Simulation summary

According to DFT (PBE), Zr3TiSe8 (space group Amm2) has a theoretical density of 4.479 g/cm³, an average distance from each atom to its closest neighbor of 2.574 Å, a lattice constant a of 5.317 Å, a b of 7.489 Å, a lattice parameter c of 17.75 Å and an average of the 2 shortest interatomic distances from the Se site of 2.618 Å. According to DFT (PBE), RuCoIrSi6 (space group Imm2) has a theoretical density of 6.723 g/cm³, an average distance from each atom to its closest neighbor of 2.328 Å, a lattice constant a of 3.810 Å, a b of 6.113 Å, a lattice parameter c of 11.04 Å and an average of the 8 shortest interatomic distances from the Ir site of 2.507 Å. At the rVV10 level, MgSnO2 (space group P4mm, No. 99) shows a theoretical density of 4.012 g/cm³, an average distance from each atom to its closest neighbor of 2.071 Å, a lattice constant a of 3.900 Å and an average of the 4 shortest interatomic distances from the Mg site of 2.013 Å. According to DFT (PBE), CuAgNiGa (space group F-43m, No. 216) has a theoretical density of 9.047 g/cm³, an average distance from each atom to its closest neighbor of 2.614 Å, a lattice constant a of 6.038 Å and an average of the 8 shortest interatomic distances from the Ag site of 2.614 Å. When Cs2PdF6 (Fm-3m) is measured, a = 9 Å (diffraction). At the DFT (PBEsol) level, Cs2PdF6 (space group Fm-3m) shows a theoretical density of 4.519 g/cm³, an average distance from each atom to its closest neighbor of 2.200 Å, a lattice constant a of 8.940 Å and a d_avg (F site to first-shell neighbours) of 1.921 Å. At the rev-vdW-DF2 level, WMoTe4 (space group P-6m2, No. 187) shows a theoretical density of 8.516 g/cm³, an average distance from each atom to its closest neighbor of 2.733 Å, a lattice constant a of 3.541 Å, a lattice parameter c of 14.19 Å and an average of the 3 shortest interatomic distances from the Te site of 2.733 Å. According to DFT (PBEsol), cubic strontium nickel molybdate ((001) biaxial strain, ε = +2%) has a theoretical density of 5.788 g/cm³, an average distance from each atom to its closest neighbor of 2.090 Å, a minimum distance from Sr to its nearest neighbors of 2.770 Å, a distance from Sr to its farthest first-shell neighbor of 2.818 Å and a (001) out-of-plane strain of -1.529 %. Measurements on ZnO (zincite, P63mc) find a density of 5.6 g/cm³. According to DFT (PBE), zinc oxide (space group P6_3mc, No. 186) has a theoretical density of 5.485 g/cm³, an average distance from each atom to its closest neighbor of 1.999 Å, a lattice constant a of 3.272 Å, a lattice parameter c of 10.63 Å and an average of the 4 shortest interatomic distances from the O site of 2.000 Å. At the DFT (PBEsol) level, TaReMoP3 (space group Amm2, No. 38) shows a theoretical density of 10.63 g/cm³, an average distance from each atom to its closest neighbor of 2.450 Å, a lattice constant a of 3.185 Å, a b of 3.242 Å, a lattice parameter c of 16.82 Å and an average of the 6 shortest interatomic distances from the Re site of 2.445 Å. As measured, SiS2 (orthorhombic, Ibam) has a density of 2.02 g/cm³. According to DFT (PBEsol), silicon disulfide (space group P4_2/mnm, No. 136) has a theoretical density of 2.977 g/cm³, an average distance from each atom to its closest neighbor of 2.234 Å, a lattice constant a of 5.559 Å, a lattice parameter c of 3.329 Å and an average of the 3 shortest interatomic distances from the S site of 2.303 Å. Measurements on PbF4 (I4/mmm) find a density of 6.7 g/cm³ and a = 4.247, c = 8.03 Å (SnF4 type). At the PBE+D3(BJ) level, PbF4 (space group I4/mmm) shows a theoretical density of 6.118 g/cm³, an average distance from each atom to its closest neighbor of 2.068 Å, a lattice constant a of 4.351 Å and an average of the 6 shortest interatomic distances from the Pb site of 2.116 Å. According to DFT (PBEsol), MnCoNiGe (space group F-43m) has a theoretical density of 8.791 g/cm³, an average distance from each atom to its closest neighbor of 2.468 Å, a lattice constant a of 5.701 Å and an average of the 8 shortest interatomic distances from the Co site of 2.468 Å.